Relaxed structures from a DFT study of interstitial Co in Al2O3 (R-3c)

They can include metastable forms and reference structures, such as a clean host or a free molecule. Learned potentials proposed many of the starting structures, and made any amorphous part.

A periodic cell (Al32CoO48, charge +3), relaxed in HSE06 with forces of up to 0.16 eV/Å left:
81
Lattice="-4.7595 -8.2436 0 -9.5189 0 0 -4.7595 -2.7479 -8.6638" pbc="T T T"
Al -9.516 -8.262 -8.434
Al -11.916 -4.117 -8.435
Al -7.127 -4.111 -8.434
Al -14.279 -8.246 -8.263
O -8.752 -6.757 -7.654
O -10.994 -5.531 -7.654
O -8.812 -4.202 -7.652
O -8.587 -9.616 -7.581
O -6.247 -5.487 -7.551
O -13.552 -4.243 -7.579
O -11.162 -2.669 -7.551
O -6.417 -2.63 -7.58
O -13.328 -9.607 -7.547
O -15.934 -8.385 -7.546
O -11.147 -8.334 -7.549
O -13.573 -6.742 -7.547
Al -11.934 -6.863 -6.766
Al -7.128 -6.904 -6.764
Al -9.494 -2.721 -6.765
Al -4.759 -2.749 -6.759
Al -9.52 -5.499 -6.602
Al -16.666 -9.631 -6.249
Al -11.885 -9.623 -6.248
Al -14.283 -5.485 -6.249
O -15.006 -9.76 -5.411
O -10.25 -9.748 -5.41
O -12.602 -8.121 -5.413
O -7.865 -8.109 -5.406
O -15.225 -6.858 -5.411
O -10.325 -6.81 -5.385
O -12.605 -5.625 -5.405
O -7.976 -5.541 -5.383
O -10.25 -4.143 -5.386
O -5.471 -4.008 -5.411
O -8.085 -2.762 -5.404
O -12.834 -2.739 -5.409
Al -9.5 -8.322 -4.583
Al -14.277 -8.245 -4.577
Al -11.972 -4.101 -4.583
Al -7.079 -4.069 -4.582
Co -9.518 -5.497 -4.332
Al -11.957 -6.925 -4.081
Al -7.064 -6.893 -4.081
Al -9.537 -2.672 -4.08
Al -4.76 -2.749 -4.085
O -6.204 -8.256 -3.253
O -10.952 -8.233 -3.259
O -13.565 -6.986 -3.253
O -8.786 -6.851 -3.278
O -11.06 -5.453 -3.28
O -6.432 -5.37 -3.257
O -8.711 -4.185 -3.278
O -3.81 -4.137 -3.252
O -11.172 -2.887 -3.257
O -6.435 -2.873 -3.25
O -8.787 -1.246 -3.253
O -4.03 -1.234 -3.251
Al -4.754 -5.509 -2.415
Al -7.153 -1.372 -2.414
Al -2.37 -1.364 -2.414
Al -9.518 -5.497 -2.06
Al -9.543 -8.273 -1.898
Al -14.278 -8.246 -1.904
Al -11.909 -4.09 -1.898
Al -7.103 -4.131 -1.898
O -12.621 -8.364 -1.083
O -7.875 -8.327 -1.112
O -5.485 -6.752 -1.084
O -12.791 -5.508 -1.112
O -5.464 -4.254 -1.116
O -7.891 -2.661 -1.114
O -3.104 -2.61 -1.117
O -10.45 -1.378 -1.083
O -5.709 -1.388 -1.116
O -10.225 -6.793 -1.011
O -8.043 -5.463 -1.009
O -10.285 -4.237 -1.01
Al -4.758 -2.75 -0.401
Al -11.91 -6.883 -0.228
Al -7.121 -6.877 -0.228
Al -9.522 -2.732 -0.228

A periodic cell (Al32CoO48, charge +2, net moment 1 μB), relaxed in HSE06 with forces of up to 0.16 eV/Å left:
81
Lattice="-4.7595 -8.2436 0 -9.5189 0 0 -4.7595 -2.7479 -8.6638" pbc="T T T"
Al -9.521 -8.263 -8.435
Al -11.908 -4.118 -8.433
Al -7.123 -4.115 -8.438
Al -14.274 -8.241 -8.279
O -8.756 -6.76 -7.655
O -8.591 -9.619 -7.576
O -11.156 -8.348 -7.562
O -10.981 -5.523 -7.643
O -6.215 -5.489 -7.579
O -13.542 -4.238 -7.578
O -8.803 -4.205 -7.647
O -11.164 -2.658 -7.558
O -6.414 -2.635 -7.579
O -13.336 -9.614 -7.549
O -15.932 -8.376 -7.548
O -13.55 -6.745 -7.548
Al -7.12 -6.878 -6.757
Al -4.756 -2.751 -6.751
Al -9.503 -2.733 -6.752
Al -11.905 -6.868 -6.742
Al -9.497 -5.503 -6.57
Al -14.268 -5.492 -6.25
Al -16.664 -9.627 -6.245
Al -11.889 -9.623 -6.248
O -7.855 -5.57 -5.472
O -15.003 -9.756 -5.411
O -10.25 -9.747 -5.412
O -12.611 -8.129 -5.405
O -7.867 -8.115 -5.412
O -15.198 -6.873 -5.415
O -10.38 -6.856 -5.424
O -12.607 -5.62 -5.398
O -10.254 -4.102 -5.393
O -5.463 -4.008 -5.417
O -8.078 -2.764 -5.409
O -12.827 -2.74 -5.404
Al -14.274 -8.25 -4.575
Al -9.509 -8.304 -4.587
Al -11.959 -4.105 -4.563
Al -7.084 -4.092 -4.597
Co -9.518 -5.497 -4.332
Al -11.953 -6.902 -4.066
Al -7.078 -6.889 -4.1
Al -9.528 -2.691 -4.076
Al -4.763 -2.744 -4.087
O -6.21 -8.255 -3.259
O -10.959 -8.23 -3.254
O -8.783 -6.892 -3.27
O -6.43 -5.375 -3.266
O -11.17 -2.88 -3.251
O -6.427 -2.866 -3.258
O -8.786 -1.248 -3.251
O -4.034 -1.239 -3.252
O -13.574 -6.986 -3.246
O -11.182 -5.424 -3.191
O -8.657 -4.138 -3.239
O -3.839 -4.121 -3.248
Al -4.769 -5.503 -2.413
Al -7.148 -1.371 -2.415
Al -2.373 -1.368 -2.418
Al -9.54 -5.491 -2.093
Al -9.534 -8.262 -1.911
Al -14.281 -8.243 -1.912
Al -11.917 -4.116 -1.905
Al -7.132 -4.126 -1.921
O -12.623 -8.359 -1.084
O -7.873 -8.336 -1.106
O -5.495 -6.757 -1.085
O -12.822 -5.505 -1.085
O -5.487 -4.25 -1.115
O -7.881 -2.647 -1.101
O -3.105 -2.619 -1.115
O -10.446 -1.376 -1.087
O -5.701 -1.38 -1.114
O -10.234 -6.79 -1.016
O -8.056 -5.472 -1.02
O -10.281 -4.235 -1.008
Al -4.764 -2.753 -0.385
Al -11.914 -6.88 -0.225
Al -7.129 -6.877 -0.23
Al -9.516 -2.731 -0.228

A periodic cell (Al32CoO48, charge +1, net moment 2 μB), relaxed in HSE06:
81
Lattice="-4.7595 -8.2436 0 -9.5189 0 0 -4.7595 -2.7479 -8.6638" pbc="T T T"
Al -9.534 -8.256 -8.428
Al -11.919 -4.115 -8.428
Al -7.139 -4.121 -8.428
Al -14.289 -8.245 -8.305
O -13.359 -9.622 -7.553
O -8.611 -9.615 -7.572
O -15.947 -8.361 -7.553
O -11.179 -8.362 -7.577
O -13.563 -6.75 -7.552
O -8.781 -6.755 -7.626
O -10.996 -5.517 -7.627
O -6.225 -5.493 -7.577
O -13.556 -4.235 -7.572
O -8.815 -4.216 -7.627
O -11.188 -2.635 -7.577
O -6.426 -2.641 -7.572
Al -11.917 -6.884 -6.738
Al -7.136 -6.871 -6.739
Al -9.538 -2.736 -6.739
Al -4.772 -2.75 -6.739
Al -9.531 -5.496 -6.509
Al -16.677 -9.616 -6.245
Al -11.909 -9.626 -6.245
Al -14.284 -5.492 -6.244
O -10.453 -6.926 -5.458
O -7.832 -5.583 -5.458
O -10.309 -3.984 -5.459
O -15.021 -9.725 -5.407
O -10.267 -9.748 -5.409
O -12.645 -8.14 -5.407
O -7.884 -8.118 -5.406
O -15.205 -6.873 -5.407
O -12.623 -5.616 -5.404
O -5.483 -4.01 -5.408
O -8.086 -2.76 -5.406
O -12.844 -2.734 -5.409
Al -9.528 -8.291 -4.574
Al -14.29 -8.245 -4.567
Al -11.953 -4.101 -4.574
Al -7.113 -4.097 -4.573
Co -9.531 -5.497 -4.33
Al -11.948 -6.898 -4.079
Al -7.109 -6.891 -4.08
Al -9.534 -2.703 -4.08
Al -4.771 -2.75 -4.087
O -6.219 -8.26 -3.244
O -10.976 -8.235 -3.247
O -13.579 -6.984 -3.244
O -8.755 -7.008 -3.194
O -11.226 -5.413 -3.193
O -6.438 -5.379 -3.247
O -8.61 -4.07 -3.195
O -3.856 -4.122 -3.246
O -11.178 -2.877 -3.248
O -6.417 -2.855 -3.246
O -4.041 -1.27 -3.246
O -8.795 -1.246 -3.244
Al -4.777 -5.503 -2.409
Al -7.153 -1.369 -2.409
Al -2.385 -1.379 -2.409
Al -9.532 -5.499 -2.147
Al -9.524 -8.257 -1.913
Al -14.29 -8.245 -1.913
Al -11.925 -4.124 -1.915
Al -7.145 -4.111 -1.915
O -12.636 -8.354 -1.08
O -7.874 -8.359 -1.076
O -5.506 -6.76 -1.081
O -12.838 -5.501 -1.076
O -5.499 -4.245 -1.101
O -7.883 -2.633 -1.076
O -3.115 -2.633 -1.101
O -10.451 -1.38 -1.081
O -5.702 -1.373 -1.1
O -10.247 -6.778 -1.026
O -8.065 -5.477 -1.026
O -10.281 -4.24 -1.026
Al -4.772 -2.75 -0.35
Al -11.923 -6.874 -0.225
Al -7.143 -6.88 -0.225
Al -9.527 -2.739 -0.225

A periodic cell (Al32CoO48, net moment 1 μB), relaxed in HSE06 with forces of up to 0.13 eV/Å left:
81
Lattice="-4.7595 -8.2436 0 -9.5189 0 0 -4.7595 -2.7479 -8.6638" pbc="T T T"
Al -14.282 -8.232 -8.412
Al -11.872 -4.109 -8.44
Al -7.133 -4.098 -8.421
Al -9.515 -8.22 -8.338
O -13.36 -9.596 -7.571
O -8.563 -9.581 -7.556
O -15.924 -8.334 -7.564
O -11.175 -8.327 -7.564
O -13.532 -6.733 -7.6
O -8.78 -6.736 -7.564
O -10.959 -5.478 -7.585
O -6.205 -5.485 -7.596
O -13.527 -4.205 -7.636
O -8.782 -4.21 -7.578
O -11.164 -2.62 -7.579
O -6.424 -2.591 -7.602
Al -4.744 -2.697 -6.791
Al -11.883 -6.849 -6.73
Al -7.138 -6.843 -6.713
Al -9.524 -2.723 -6.741
Al -14.216 -5.467 -6.408
Al -11.899 -9.581 -6.262
Al -9.535 -5.475 -6.254
Al -16.648 -9.589 -6.232
O -5.517 -3.825 -5.603
O -12.57 -5.587 -5.456
O -15.009 -9.716 -5.403
O -10.247 -9.659 -5.422
O -12.638 -8.107 -5.41
O -7.876 -8.114 -5.392
O -15.217 -6.898 -5.431
O -10.443 -6.851 -5.41
O -7.907 -5.602 -5.416
O -10.248 -3.987 -5.411
O -12.814 -2.718 -5.417
O -8.09 -2.694 -5.43
Al -7.201 -4.052 -4.667
Al -14.28 -8.242 -4.553
Al -9.53 -8.21 -4.567
Al -11.905 -4.096 -4.578
Co -5.344 -5.202 -4.314
Al -11.897 -6.856 -4.086
Al -9.536 -2.737 -4.084
Al -4.775 -2.679 -4.118
Al -7.18 -6.881 -4.032
O -8.582 -4.122 -3.266
O -3.847 -4.071 -3.253
O -6.414 -2.851 -3.255
O -6.206 -8.264 -3.241
O -10.983 -8.236 -3.246
O -13.516 -7.009 -3.198
O -8.834 -6.974 -3.239
O -11.181 -5.364 -3.245
O -11.171 -2.847 -3.241
O -8.791 -1.27 -3.241
O -4.035 -1.233 -3.249
O -6.511 -5.65 -2.856
Al -9.525 -5.479 -2.399
Al -7.134 -1.374 -2.414
Al -2.39 -1.364 -2.406
Al -4.735 -5.564 -2.204
Al -14.266 -8.264 -1.908
Al -9.527 -8.229 -1.921
Al -11.9 -4.102 -1.932
Al -7.128 -4.15 -1.923
O -12.608 -8.359 -1.077
O -7.865 -8.336 -1.09
O -10.257 -6.748 -1.077
O -10.255 -4.221 -1.095
O -7.851 -2.64 -1.102
O -3.104 -2.621 -1.081
O -10.445 -1.374 -1.085
O -5.67 -1.37 -1.082
O -5.408 -6.81 -0.954
O -12.795 -5.474 -1.048
O -8.11 -5.472 -1.023
O -5.472 -4.234 -1.037
Al -9.506 -2.742 -0.302
Al -11.884 -6.866 -0.225
Al -7.138 -6.85 -0.247
Al -4.743 -2.735 -0.236

A periodic cell (Al32CoO48, charge -1), relaxed in HSE06 with forces of up to 0.34 eV/Å left:
81
Lattice="-4.7595 -8.2436 0 -9.5189 0 0 -4.7595 -2.7479 -8.6638" pbc="T T T"
Al -14.272 -8.232 -8.43
Al -9.517 -8.237 -8.366
Al -11.884 -4.127 -8.422
Al -7.123 -4.103 -8.417
O -6.228 -5.552 -7.655
O -13.368 -9.593 -7.582
O -15.926 -8.364 -7.585
O -11.177 -8.325 -7.566
O -13.543 -6.752 -7.581
O -8.797 -6.756 -7.591
O -10.971 -5.493 -7.575
O -13.52 -4.229 -7.628
O -8.78 -4.213 -7.57
O -11.182 -2.632 -7.563
O -6.43 -2.57 -7.629
O -8.578 -9.601 -7.543
Al -4.748 -2.733 -6.764
Al -11.91 -6.859 -6.722
Al -7.157 -6.888 -6.748
Al -9.537 -2.72 -6.749
Al -11.888 -9.585 -6.275
Al -14.285 -5.519 -6.327
Al -9.585 -5.505 -6.28
Al -16.673 -9.623 -6.219
O -5.623 -3.956 -5.816
O -15.219 -6.97 -5.48
O -7.979 -5.668 -5.485
O -8.118 -2.671 -5.452
O -15.024 -9.732 -5.401
O -10.264 -9.712 -5.393
O -12.635 -8.126 -5.406
O -7.882 -8.145 -5.404
O -10.456 -6.883 -5.416
O -12.596 -5.608 -5.423
O -10.255 -3.999 -5.416
O -12.846 -2.754 -5.39
Al -7.32 -4.112 -4.826
Al -14.28 -8.246 -4.561
Al -9.517 -8.235 -4.562
Al -11.91 -4.106 -4.552
Co -5.491 -4.862 -4.254
Al -11.886 -6.852 -4.08
Al -7.119 -6.829 -4.073
Al -9.528 -2.72 -4.076
Al -4.833 -2.717 -3.985
O -8.786 -6.972 -3.253
O -8.575 -4.119 -3.299
O -10.964 -8.203 -3.225
O -6.202 -8.248 -3.247
O -13.505 -7 -3.203
O -11.124 -5.379 -3.248
O -3.7 -4.088 -3.166
O -11.131 -2.828 -3.228
O -8.797 -1.245 -3.237
O -4.028 -1.239 -3.226
O -6.423 -2.694 -3.105
O -6.412 -5.643 -2.865
Al -9.48 -5.483 -2.411
Al -2.372 -1.355 -2.404
Al -7.16 -1.295 -2.36
Al -4.669 -5.524 -2.257
Al -7.078 -4.093 -1.998
Al -14.28 -8.237 -1.911
Al -9.509 -8.222 -1.915
Al -11.852 -4.102 -1.907
O -12.617 -8.337 -1.065
O -7.851 -8.329 -1.094
O -10.238 -6.748 -1.074
O -8.076 -5.457 -1.053
O -10.219 -4.222 -1.096
O -7.859 -2.631 -1.071
O -3.09 -2.606 -1.076
O -10.436 -1.36 -1.076
O -5.396 -6.793 -0.959
O -12.769 -5.485 -1.036
O -5.449 -4.22 -1.043
O -5.657 -1.323 -1.019
Al -7.129 -6.839 -0.261
Al -9.496 -2.735 -0.261
Al -11.873 -6.865 -0.209
Al -4.735 -2.731 -0.243

A periodic cell (Al32CoO48, charge -2, net moment 1 μB), relaxed in HSE06 with forces of up to 0.15 eV/Å left:
81
Lattice="-4.7595 -8.2436 0 -9.5189 0 0 -4.7595 -2.7479 -8.6638" pbc="T T T"
Al -14.288 -8.226 -8.421
Al -11.878 -4.126 -8.401
Al -9.534 -8.233 -8.327
Al -7.004 -4.08 -8.185
O -6.227 -5.809 -7.823
O -11.186 -10.565 -7.746
O -13.406 -9.567 -7.572
O -11.188 -8.225 -7.557
O -13.529 -6.743 -7.574
O -13.528 -4.215 -7.616
O -11.171 -2.64 -7.553
O -8.595 -9.611 -7.528
O -15.923 -8.399 -7.543
O -8.795 -6.752 -7.549
O -10.948 -5.463 -7.545
O -8.758 -4.209 -7.544
Al -7.152 -6.917 -6.723
Al -11.905 -6.813 -6.701
Al -4.825 -2.76 -6.703
Al -9.523 -2.715 -6.721
O -6.19 -4.037 -6.526
Al -14.352 -5.425 -6.443
Al -11.915 -9.535 -6.33
Al -16.663 -9.627 -6.217
Al -9.534 -5.497 -6.229
O -15.014 -9.719 -5.381
O -10.286 -9.735 -5.416
O -7.874 -8.15 -5.384
O -12.638 -8.117 -5.388
O -15.229 -6.9 -5.382
O -10.409 -6.896 -5.387
O -7.912 -5.662 -5.411
O -12.514 -5.632 -5.394
O -10.236 -3.994 -5.391
O -12.796 -2.721 -5.4
O -8.094 -2.654 -5.43
Al -7.046 -4.066 -4.968
Al -11.925 -4.094 -4.556
Al -9.515 -8.269 -4.548
Al -14.276 -8.248 -4.534
Co -5.133 -5.003 -4.347
Al -11.869 -6.855 -4.078
Al -9.491 -2.755 -4.066
Al -7.148 -6.852 -4.035
Al -4.852 -2.76 -4.003
O -8.561 -4.118 -3.266
O -6.208 -8.257 -3.208
O -10.974 -8.223 -3.218
O -13.503 -7.004 -3.192
O -8.805 -6.98 -3.235
O -11.143 -5.379 -3.234
O -11.134 -2.833 -3.21
O -8.797 -1.254 -3.205
O -4.045 -1.253 -3.233
O -3.742 -4.094 -3.115
O -6.399 -2.721 -3.052
O -6.439 -5.594 -2.923
Al -9.49 -5.472 -2.424
Al -2.402 -1.368 -2.331
Al -7.154 -1.313 -2.341
Al -4.705 -5.533 -2.21
Al -7.103 -4.091 -2.008
Al -14.284 -8.248 -1.891
Al -9.521 -8.224 -1.903
Al -11.866 -4.102 -1.889
O -12.622 -8.342 -1.05
O -7.876 -8.31 -1.114
O -10.256 -6.754 -1.061
O -8.088 -5.449 -1.06
O -10.202 -4.261 -1.142
O -3.108 -2.613 -1.083
O -5.4 -6.758 -1.005
O -12.771 -5.484 -1.005
O -5.458 -4.219 -1.026
O -7.864 -2.628 -1.05
O -10.437 -1.353 -1.019
O -5.662 -1.321 -1
Al -7.154 -6.809 -0.337
Al -9.511 -2.785 -0.309
Al -11.887 -6.874 -0.187
Al -4.712 -2.718 -0.221

A periodic cell (Al32CoO48, charge -3), relaxed in HSE06 with forces of up to 0.17 eV/Å left:
81
Lattice="-4.7595 -8.2436 0 -9.5189 0 0 -4.7595 -2.7479 -8.6638" pbc="T T T"
Al -14.283 -8.219 -8.421
Al -11.892 -4.133 -8.391
Al -9.533 -8.25 -8.333
Al -7.009 -4.084 -8.215
O -11.186 -10.55 -7.757
O -6.253 -5.82 -7.825
O -13.412 -9.57 -7.574
O -15.927 -8.417 -7.564
O -11.196 -8.22 -7.574
O -8.805 -6.765 -7.575
O -13.544 -6.749 -7.556
O -10.957 -5.473 -7.554
O -13.529 -4.234 -7.58
O -8.768 -4.212 -7.557
O -11.171 -2.648 -7.556
O -8.595 -9.625 -7.527
Al -7.156 -6.934 -6.745
Al -11.929 -6.821 -6.709
Al -4.824 -2.791 -6.66
Al -9.527 -2.721 -6.724
O -6.221 -4.031 -6.57
Al -11.91 -9.543 -6.339
Al -9.569 -5.514 -6.252
Al -16.658 -9.627 -6.223
Al -14.383 -5.4 -6.244
O -7.964 -5.7 -5.461
O -15.007 -9.736 -5.386
O -10.287 -9.719 -5.42
O -7.884 -8.163 -5.403
O -12.633 -8.132 -5.392
O -15.237 -6.998 -5.44
O -10.416 -6.91 -5.399
O -12.494 -5.645 -5.403
O -10.243 -4.006 -5.397
O -12.761 -2.7 -5.39
O -8.103 -2.662 -5.44
Al -7.098 -4.125 -5.045
Al -9.504 -8.261 -4.554
Al -11.945 -4.103 -4.555
Al -14.274 -8.259 -4.545
Co -5.3 -4.823 -4.208
Al -11.866 -6.85 -4.083
Al -7.111 -6.808 -4.074
Al -9.486 -2.759 -4.067
Al -4.858 -2.745 -3.994
O -8.563 -4.116 -3.264
O -6.2 -8.256 -3.215
O -10.968 -8.209 -3.214
O -13.5 -7.002 -3.199
O -8.784 -6.976 -3.25
O -11.113 -5.389 -3.238
O -11.107 -2.821 -3.2
O -8.79 -1.251 -3.209
O -4.035 -1.244 -3.232
O -3.668 -4.103 -3.116
O -6.383 -2.665 -3.011
O -6.442 -5.631 -2.879
Al -9.473 -5.473 -2.422
Al -2.385 -1.364 -2.341
Al -7.158 -1.288 -2.324
Al -4.676 -5.523 -2.221
Al -7.083 -4.074 -2.047
Al -14.286 -8.244 -1.898
Al -9.51 -8.22 -1.911
Al -11.838 -4.095 -1.885
O -7.864 -8.303 -1.121
O -10.247 -6.757 -1.066
O -8.087 -5.442 -1.059
O -10.19 -4.257 -1.13
O -3.104 -2.6 -1.087
O -12.625 -8.337 -1.047
O -5.378 -6.757 -1
O -12.755 -5.487 -1.008
O -5.446 -4.215 -1.038
O -7.867 -2.624 -1.033
O -10.426 -1.351 -1.009
O -5.655 -1.301 -0.984
Al -7.142 -6.796 -0.349
Al -11.881 -6.877 -0.187
Al -9.504 -2.785 -0.228
Al -4.714 -2.719 -0.233

A periodic cell (Al32CoO48, charge +2, net moment 3 μB), relaxed in HSE06 with forces of up to 0.11 eV/Å left:
81
Lattice="-4.7595 -8.2436 0 -9.5189 0 0 -4.7595 -2.7479 -8.6638" pbc="T T T"
Al -9.519 -8.262 -8.438
Al -11.911 -4.114 -8.437
Al -7.125 -4.116 -8.438
Al -14.279 -8.243 -8.265
O -8.758 -6.757 -7.657
O -10.987 -5.524 -7.655
O -8.808 -4.207 -7.656
O -8.594 -9.616 -7.576
O -11.157 -8.354 -7.569
O -6.221 -5.487 -7.571
O -13.544 -4.238 -7.576
O -11.174 -2.648 -7.567
O -6.415 -2.638 -7.577
O -13.34 -9.617 -7.544
O -15.938 -8.369 -7.542
O -13.555 -6.743 -7.544
Al -11.906 -6.876 -6.751
Al -9.517 -2.737 -6.752
Al -4.759 -2.75 -6.752
Al -7.128 -6.874 -6.75
Al -9.511 -5.498 -6.585
Al -16.666 -9.617 -6.247
Al -11.896 -9.627 -6.249
Al -14.272 -5.492 -6.248
O -10.392 -6.873 -5.456
O -7.879 -5.563 -5.459
O -10.278 -4.058 -5.455
O -10.256 -9.751 -5.413
O -15.006 -9.747 -5.406
O -12.617 -8.129 -5.408
O -7.872 -8.111 -5.402
O -15.207 -6.868 -5.408
O -12.604 -5.618 -5.401
O -5.463 -4.01 -5.413
O -8.082 -2.765 -5.401
O -12.833 -2.731 -5.411
Al -9.517 -8.312 -4.588
Al -14.276 -8.247 -4.576
Al -11.96 -4.091 -4.581
Al -7.08 -4.087 -4.59
Co -9.518 -5.497 -4.332
Al -11.957 -6.908 -4.073
Al -7.077 -6.903 -4.082
Al -9.52 -2.683 -4.075
Al -4.761 -2.748 -4.087
O -6.204 -8.263 -3.252
O -10.955 -8.23 -3.262
O -13.574 -6.984 -3.25
O -6.433 -5.376 -3.262
O -3.83 -4.126 -3.255
O -11.165 -2.883 -3.261
O -6.421 -2.865 -3.255
O -8.781 -1.244 -3.25
O -4.031 -1.248 -3.257
O -8.759 -6.937 -3.208
O -11.159 -5.431 -3.204
O -8.645 -4.122 -3.207
Al -4.766 -5.503 -2.415
Al -7.141 -1.367 -2.414
Al -2.372 -1.377 -2.416
Al -9.526 -5.497 -2.078
Al -9.52 -8.258 -1.911
Al -14.278 -8.245 -1.911
Al -11.909 -4.121 -1.913
Al -7.131 -4.118 -1.912
O -12.622 -8.356 -1.086
O -7.863 -8.346 -1.096
O -5.493 -6.757 -1.088
O -12.816 -5.508 -1.092
O -5.482 -4.251 -1.119
O -7.879 -2.641 -1.094
O -3.099 -2.626 -1.122
O -10.443 -1.379 -1.087
O -5.697 -1.377 -1.119
O -10.229 -6.788 -1.007
O -8.05 -5.471 -1.008
O -10.279 -4.238 -1.006
Al -4.758 -2.752 -0.398
Al -11.912 -6.879 -0.225
Al -7.126 -6.88 -0.226
Al -9.518 -2.732 -0.226

A periodic cell (Al32CoO48, charge +4, net moment 1 μB), relaxed in DD-RSH-CAM:
81
Lattice="-4.7595 -8.2436 0 -9.5189 0 0 -4.7595 -2.7479 -8.6638" pbc="T T T"
Al -9.513 -8.267 -8.433
Al -11.92 -4.119 -8.432
Al -7.125 -4.106 -8.431
Al -14.277 -8.244 -8.249
O -8.745 -6.76 -7.652
O -10.999 -5.537 -7.652
O -8.579 -9.618 -7.581
O -13.557 -4.248 -7.581
O -8.813 -4.196 -7.648
O -6.419 -2.623 -7.582
O -13.318 -9.591 -7.546
O -15.923 -8.403 -7.545
O -11.141 -8.325 -7.544
O -13.592 -6.74 -7.545
O -6.258 -5.488 -7.544
O -11.157 -2.676 -7.543
Al -11.962 -6.863 -6.79
Al -7.114 -6.931 -6.792
Al -9.478 -2.696 -6.791
Al -4.759 -2.749 -6.767
Al -9.52 -5.499 -6.64
Al -16.665 -9.636 -6.253
Al -11.881 -9.619 -6.254
Al -14.289 -5.482 -6.254
O -15.004 -9.774 -5.412
O -10.25 -9.753 -5.413
O -12.595 -8.115 -5.414
O -7.86 -8.095 -5.401
O -15.237 -6.853 -5.413
O -10.28 -6.792 -5.375
O -12.598 -5.635 -5.401
O -8.025 -5.51 -5.371
O -10.257 -4.201 -5.373
O -5.469 -4.006 -5.412
O -8.098 -2.764 -5.4
O -12.836 -2.736 -5.412
Al -9.492 -8.347 -4.589
Al -14.278 -8.246 -4.571
Al -12 -4.096 -4.586
Al -7.062 -4.049 -4.582
Co -9.518 -5.497 -4.331
Al -11.975 -6.946 -4.081
Al -7.037 -6.899 -4.077
Al -4.759 -2.749 -4.092
Al -9.545 -2.648 -4.074
O -6.201 -8.259 -3.251
O -10.939 -8.23 -3.263
O -13.568 -6.988 -3.251
O -8.78 -6.794 -3.29
O -11.012 -5.484 -3.292
O -6.439 -5.36 -3.262
O -8.757 -4.203 -3.288
O -3.8 -4.142 -3.25
O -11.177 -2.899 -3.262
O -8.787 -1.242 -3.25
O -4.033 -1.221 -3.251
O -6.442 -2.88 -3.249
Al -4.748 -5.512 -2.409
Al -7.156 -1.375 -2.409
Al -2.372 -1.359 -2.41
Al -9.517 -5.495 -2.024
Al -9.56 -8.298 -1.872
Al -14.278 -8.245 -1.896
Al -11.923 -4.063 -1.871
Al -7.075 -4.132 -1.873
O -12.618 -8.372 -1.081
O -7.881 -8.319 -1.12
O -5.481 -6.747 -1.082
O -12.779 -5.506 -1.119
O -5.445 -4.255 -1.118
O -7.896 -2.669 -1.119
O -3.114 -2.592 -1.118
O -10.458 -1.377 -1.082
O -5.719 -1.404 -1.117
O -10.224 -6.799 -1.015
O -8.039 -5.457 -1.012
O -10.291 -4.235 -1.011
Al -4.76 -2.751 -0.414
Al -11.912 -6.888 -0.232
Al -7.117 -6.876 -0.231
Al -9.525 -2.728 -0.23

A periodic cell (Al32CoO48, charge +3), relaxed in DD-RSH-CAM with forces of up to 0.12 eV/Å left:
81
Lattice="-4.7595 -8.2436 0 -9.5189 0 0 -4.7595 -2.7479 -8.6638" pbc="T T T"
Al -9.514 -8.261 -8.436
Al -11.914 -4.118 -8.436
Al -7.126 -4.112 -8.436
Al -14.277 -8.245 -8.254
O -8.585 -9.618 -7.582
O -11.146 -8.333 -7.551
O -8.757 -6.752 -7.649
O -10.989 -5.53 -7.649
O -6.247 -5.49 -7.551
O -13.553 -4.245 -7.583
O -8.811 -4.208 -7.649
O -11.161 -2.666 -7.551
O -6.418 -2.627 -7.582
O -13.329 -9.606 -7.543
O -15.93 -8.387 -7.544
O -13.576 -6.741 -7.544
Al -11.938 -6.863 -6.765
Al -7.128 -6.909 -6.764
Al -4.759 -2.75 -6.761
Al -9.492 -2.721 -6.764
Al -9.52 -5.497 -6.606
Al -16.665 -9.629 -6.252
Al -11.886 -9.619 -6.252
Al -14.284 -5.485 -6.252
O -15.004 -9.766 -5.409
O -10.25 -9.749 -5.414
O -12.601 -8.117 -5.408
O -7.865 -8.107 -5.403
O -15.23 -6.856 -5.409
O -10.321 -6.802 -5.383
O -12.605 -5.627 -5.403
O -7.984 -5.543 -5.382
O -10.248 -4.15 -5.383
O -5.473 -4.007 -5.413
O -8.086 -2.76 -5.403
O -12.833 -2.738 -5.414
Al -9.503 -8.323 -4.586
Al -14.279 -8.245 -4.57
Al -11.975 -4.099 -4.585
Al -7.08 -4.07 -4.586
Co -9.518 -5.497 -4.331
Al -11.958 -6.924 -4.078
Al -7.062 -6.895 -4.077
Al -9.534 -2.671 -4.077
Al -4.758 -2.749 -4.093
O -10.951 -8.234 -3.26
O -8.789 -6.844 -3.28
O -11.052 -5.452 -3.281
O -6.432 -5.367 -3.26
O -8.715 -4.192 -3.28
O -3.808 -4.138 -3.254
O -11.172 -2.887 -3.261
O -6.436 -2.878 -3.255
O -4.033 -1.229 -3.254
O -6.204 -8.256 -3.249
O -13.564 -6.988 -3.25
O -8.787 -1.245 -3.249
Al -4.753 -5.509 -2.411
Al -7.151 -1.376 -2.412
Al -2.372 -1.365 -2.411
Al -9.518 -5.498 -2.057
Al -9.545 -8.274 -1.898
Al -14.278 -8.245 -1.902
Al -11.91 -4.085 -1.899
Al -7.1 -4.132 -1.898
O -12.619 -8.368 -1.081
O -7.876 -8.329 -1.111
O -5.485 -6.75 -1.08
O -12.79 -5.505 -1.112
O -5.462 -4.253 -1.119
O -7.891 -2.662 -1.112
O -3.107 -2.608 -1.119
O -10.452 -1.377 -1.081
O -5.709 -1.389 -1.12
O -10.226 -6.787 -1.014
O -8.049 -5.465 -1.014
O -10.281 -4.243 -1.014
Al -4.759 -2.75 -0.409
Al -11.911 -6.883 -0.227
Al -7.124 -6.876 -0.227
Al -9.523 -2.734 -0.227
